Ti₂HgCl₄ (C2/m), at 1.5 GPa; HISS+SOC; computed band gap: 0.46 eV
Ag2CdHfS2Te2 (Fmm2); HSE06; computed band gap: 1.37 eV
Y₂ZnGeO₆ (R3̄); r2SCAN; computed band gap: 4.45 eV
magnesium telluride (R3̄m); DD-r2SCANH; computed band gap: 3.34 eV [measured: MgTe (F-43m): band gap = 3.6 eV]